Simulation summary

LDA gives Ba3ZnSb2O9 (space group P63/mmc) an energy of formation of -2.41 eV per atom.

r2SCAN+D3 predicts that monoclinic SrAl₂O₄ has an energy of formation of -3.35 eV per atom. In the lab, it shows a formation enthalpy of -2325 kJ/mol (298 K, Barin's thermochemical tables).

PBE0 predicts that C14 Laves phase HfMn₂ has an energy of formation of -0.01 eV per atom. As measured, it has a formation enthalpy of -60.9 kJ/mol (powder, high-temperature direct synthesis calorimetry).

r2SCAN, corrected for spin-orbit coupling gives Zn₂MoO₄(TeO₃) (space group P2₁) an energy of formation of -1.69 eV per atom.

BEEF-vdW gives Ba₄Cu₃Ge₂₀ (space group Pm-3n) an energy of formation of -0.27 eV per atom.

BEEF-vdW gives scheelite ZrGeO₄ an energy of formation of -2.52 eV per atom.

rVV10 predicts that CsLu₇Se₁₁ (space group Cmce) has an energy of formation of -1.76 eV per atom.

vdW-DF3-opt2 gives delta-NaAsSe₂ an energy of formation of -0.53 eV per atom.